First-principles data

MoNaO₂ (R3̄m, no. 166) by GGA-PBEsol => cell volume per atom 10 Å³/atom
NaPb3 (P4/mmm), -1.5% biaxial strain in the (110) plane by LDA => cell volume per atom 26 Å³/atom [observed: unstrained NaPb3 (Pm-3m): volume 29.13 Å³/atom (diffraction)]
Cu₂GaO₄Sc (P312, no. 149) by PET-OMAD-S (machine-learned potential) => cell volume per atom 12 Å³/atom
theta-Al₂O₃ by LDA => cell volume per atom 9 Å³/atom [observed: volume 9.37 Å³/atom (diffraction)]
BLuRu (P6̄2m, no. 189), (0001) plane strained biaxially by +1% by PET-OMAD-S (machine-learned potential) => cell volume per atom 14 Å³/atom
HgNBr (P21/c), at 4 GPa by PET-OMAD-S (machine-learned potential) => cell volume per atom 23 Å³/atom
CdO₂Sn (Pm, no. 6) by PBE+D3(BJ) => cell volume per atom 17 Å³/atom
Nb₂Se₅ (I4/mmm, no. 139), at 4 GPa by RPBE => cell volume per atom 37 Å³/atom
ZnO (P42/mnm) by rigid-ion Morse (force field) => cell volume per atom 12 Å³/atom [observed: ZnO (P63mc): volume 11.90 Å³/atom (293 K, diffraction)]
LaCrO3 (Pnma) by PBE+U => cell volume per atom 12 Å³/atom [observed: volume 11.71 Å³/atom (diffraction)]
Ba₂LaNbO₆ (C2/m, no. 12), uniaxially strained by +1.5% along [001] by vdW-DF-cx => cell volume per atom 16 Å³/atom [observed: unstrained Ba2LaNbO6 (C2/m): volume 15.61 Å³/atom (300 K, diffraction)]
Ba2ZnN2 (I4/mmm), -2% biaxial strain in the (100) plane by MACE-MPA-0 (machine-learned potential) => cell volume per atom 22 Å³/atom [observed: unstrained Ba2ZnN2 (I4/mmm): volume 22.51 Å³/atom (diffraction)]
C₂MoTa (P4/mmm, no. 123), uniaxially strained by -2% along [110] by GGA-PBE => cell volume per atom 11 Å³/atom
LaYRu4Sb4 (C2/m), +0.75% uniaxial strain along [001] by GGA-PBE => cell volume per atom 22 Å³/atom
wurtzite InSb (P63mc) by PW91 => cell volume per atom 36 Å³/atom [observed: InSb (F-43m): volume 33.98 Å³/atom (diffraction)]
empressite (AgTe) by GGA-PBE => cell volume per atom 27 Å³/atom [observed: volume 25.74 Å³/atom (diffraction)]
CaSrTi2O6 (Pmm2) by r²SCAN => cell volume per atom 12 Å³/atom
Fe (I4/mmm, no. 139), uniaxially strained by +1.6% along [100] by MEAM (force field) => cell volume per atom 12 Å³/atom [observed: unstrained Fe (Im-3m): volume 11.64 Å³/atom (10 K, diffraction)]
GeSn (P6₃/mmc, no. 194) by GGA-PBEsol (remark: doubtful: it relaxed to a cell whose proportions differ from the given one's by over 8%) => cell volume per atom 24 Å³/atom
MoN₂Ti (P4/mmm, no. 123) by GGA-PBEsol => cell volume per atom 10 Å³/atom
CoPd (P3m1), +1.5% uniaxial strain along [1-100] by MACE-MPA-0 (machine-learned potential) => cell volume per atom 13 Å³/atom
alpha-Ti, (0001) plane strained biaxially by +0.5% by GGA-PBE => cell volume per atom 17 Å³/atom [observed: unstrained Ti (P63/mmc): volume 17.66 Å³/atom (diffraction)]
Ga3AlN4 (P-43m), +1% biaxial strain in the (110) plane by GGA-PBE => cell volume per atom 12 Å³/atom
HgPbS₂ (R3̄m, no. 166) by GGA-PBE => cell volume per atom 24 Å³/atom
HfMg₄O₈Si (F4̄3m, no. 216) by LDA => cell volume per atom 10 Å³/atom
Y2In2AlGaN6 (Pm) by GGA-PBE => cell volume per atom 12 Å³/atom
GeSiO4 (C2), +0.75% biaxial strain in the (001) plane by rigid-ion Morse (force field) => cell volume per atom 18 Å³/atom
Ag3Pd3GaSb (R3m) by GGA-PBEsol => cell volume per atom 17 Å³/atom
AsScTaZn (Pmmn, no. 59) by PET-OMAD-S (machine-learned potential) => cell volume per atom 18 Å³/atom
Ca₂ClN (P3̄m1, no. 164) by GGA-PBE => cell volume per atom 20 Å³/atom
alpha-N₄Si₃ (P31c, no. 159), (101̄0) plane strained biaxially by -1.5% by GFN1-xTB (tight binding) => cell volume per atom 11 Å³/atom [observed: unstrained N4Si3 (P31c): volume 10.49 Å³/atom (diffraction)]
zinc blende GeSi by SevenNet-0 (machine-learned potential) => cell volume per atom 22 Å³/atom